DFT-PBEsol run on 2H-CuYO2, Zn dopant on a Cu site, 1 in 8 finished: total magnetic moment per cell = 0.938 μ_B, maximum site-projected spin moment = 0.154 μ_B
r2SCAN+D3(BJ) run on TiSTe [P2/m], Se substituting for Te, 1 in 8 finished: electronic DOS in a window of about ±0.4 eV centered on the Fermi energy = 0.353 states/eV per atom
HISS run on wolframite-type nickel(II) molybdate, Re dopant on a Mo site, 1 in 4 (remark: not the ground state) finished: calculated HOMO-LUMO gap = 2.091 eV, total magnetic moment per cell = 7 μ_B, maximum site-projected spin moment = 1.772 μ_B
PBEsol+D3(BJ)-ATM run on Ca3SbBr3 [Pm-3m], neutral Br-on-Sb antisite defect, 28-atom cell, from the pure elements (remark: doubtful: it includes the strain energy of another functional's geometry) finished: ΔEf = 0.57 eV
SCAN+rVV10 run on W2Co [I4/mcm], (101) surface, 9.2 Å film finished: electronic DOS in a window of about ±0.2 eV centered on the Fermi energy = 0.927 states/eV per atom
DFT-r2SCAN run on Al3Ga4N7 [Imm2] finished: calculated E_gap = 3.08 eV
DFT-HSE06 run on Bi2RuCaO8 [P2/m], neutral Ca-on-Bi antisite defect, 24-atom cell finished: electronic DOS in a window of about ±0.4 eV centered on the Fermi energy = 0.145 states/eV per atom
DFT-HSE06 run on Sn4Ti7 [C2/m], Ga dopant on a Sn site (10-fold site), 1 in 12 finished: electronic DOS in a window of about ±0.4 eV centered on the Fermi energy = 0.593 states/eV per atom
optB88-vdW run on CuPtMg4 (100) surface [I422], 6.4 Å film (remark: doubtful) finished: electronic DOS in a window of about ±0.2 eV centered on the Fermi energy = 0.369 states/eV per atom
DFT-HSE06 run on CoFe7 [I4/mmm] finished: calculated E_gap = 0.00 eV
DFT-PBEsol run on calcium metagermanate wollastonite [P-1], Mn dopant on a Ge site (site 2 of 3), 1 in 6 finished: substitutional energy = 1.20 eV
DFT-r2SCAN run on TiAl [P3m1], Hf substituting for Ti (site 1 of 5), 1 in 20 finished: electronic DOS in a window of about ±0.4 eV centered on the Fermi energy = 0.809 states/eV per atom
PBEsol+DMFT run on chromium diphosphide (100) surface [C2/m], 10.6 Å film finished: maximum long-time d-shell magnetic moment in the paramagnetic phase = 0.370 μ_B, largest instantaneous d-electron local moment = 1.956 μ_B, quasiparticle mass enhancement = 1.259
HISS run on W2V2S7Se [P1], Ta substituting for V (site 1 of 2), 1 in 4 finished: total magnetic moment per cell = 4.1 μ_B, maximum site-projected spin moment = 1.478 μ_B
N12 run on infinite-layer SrCuO2 [P4/mmm] finished: cell volume per atom = 13.0 Å³ per atom
WC run on SnBa2Te3 (001) surface [C2/c], 18.1 Å film finished: electron affinity χ = 2.13 eV
DFT (LDA) run on zeta′-SnAu5, Sb dopant on an Au site (next to 9 Au and 3 Sn), 1 in 20 (remark: doubtful) finished: electronic DOS in a window of about ±0.4 eV centered on the Fermi energy = 0.285 states/eV per atom
DFT-r2SCAN run on YLaGeSe (11-20) surface [R3m], 8.4 Å film finished: E_vac − E_VBM = 3.46 eV
TASK run on MoWSeTe3 [P-6m2] finished: calculated widest band gap in the vicinity of the Fermi level = 0.359 eV, calculated HOMO-LUMO gap = 0.359 eV
DFT-HSE06 run on ZnRhScMg (110) surface [F-43m], 9.0 Å film finished: calculated E_gap = 0.00 eV
DFT (LDA) run on Ga7Te10 [R32] (remark: doubtful: it includes the strain energy of another functional's geometry) finished: formation enthalpy = -0.26 eV/atom [experiment: formation enthalpy -958 kJ/mol (relying on a tabulated enthalpy of Ga₂Te₃, at 298 K, by the electromotive force method)]
DFT-PBEsol run on Al4Co2Ru3Ta [Amm2], neutral Co vacancy defect (next to 8 Al, 4 Co and 2 Ru), 40-atom cell finished: mean radial displacement of the defect's first coordination shell (positive outward) = 0.007 angstrom, maximum atomic displacement in the host lattice = 0.060 angstrom
rev-vdW-DF2 run on TaHfS2Se2 [P-3m1], Te dopant on a Se site, 1 in 8 finished: electronic DOS in a window of about ±0.4 eV centered on the Fermi energy = 0.350 states/eV per atom
DFT-r2SCAN run on HgCd4S4Se (010) surface [Cm], 8.3 Å film finished: E_vac − E_VBM = 6.11 eV
HISS run on BeMgSe2 (010) surface [Cm], 9.6 Å film (remark: doubtful: it includes the strain energy of another functional's geometry) finished: surface energy = 0.44 J/m²
DFT-r2SCAN run on Al5NAs4 [Cm] finished: calculated widest band gap in the vicinity of the Fermi level = 1.030 eV, calculated HOMO-LUMO gap = 1.030 eV
DFT-PBEsol run on Mo2WO6 (001) surface [P42/mnm], 4.0 Å film finished: work function = 3.37 eV
DFT-HSE06 run on TiNbNi2Zn2, (10-10) film, about 15 Å thick finished: electronic DOS in a window of about ±0.2 eV centered on the Fermi energy = 0.472 states/eV per atom
HSEsol+SOC run on VNiGa [P63/mmc], (11-20) surface, 6.2 Å film (remark: doubtful: it includes the strain energy of another functional's geometry) finished: surface energy = 2.19 J/m²
DFT-r2SCAN run on Zr2MoRh [P4/mmm] finished: lattice parameter along the a axis = 3.307 angstrom, lattice parameter c = 6.608 angstrom
r2SCAN+rVV10 run on PdNiGe2 [Pmn21] finished: electronic DOS in a window of about ±0.4 eV centered on the Fermi energy = 0.299 states/eV per atom
DFT-r2SCAN run on GaZnRh4Sc2 [P4/mmm] finished: electronic DOS in a window of about ±0.4 eV centered on the Fermi energy = 0.313 states/eV per atom